DFT results

## BiPS4 [No. 73]
HSE06 results
volume: 25.1 Å³ per atom
experiment: volume = 24.13 Å³/atom (diffraction)

## EuF3 [Pnma]
MACE-MPA-0 (a learned potential that was trained on PBE), at its own relaxed structure and not DFT's results
volume: 13.2 Å³ per atom
experiment: volume = 12.74 Å³/atom (diffraction)

## CrP4 [C2/c]
PBE+U results
volume: 16.3 Å³ per atom

## 1T-PtS2 [P-3m1]
r²SCAN0 results
volume: 20.7 Å³ per atom
experiment: volume = 18.26 Å³/atom (diffraction)